First-principles data

formula  space group  functional  calculated lowest direct bandgap [eV]  experiment
Ag2CdGeS4  I-42m, No. 121  DFT (r2SCAN)  0.955  Ag2CdGeS4 (Pna21): band gap 2.32 eV (UV/vis/NIR diffuse reflectance)
InAlBSb3  Pmn21, No. 31  hybrid DFT (HSE06)  0.741  -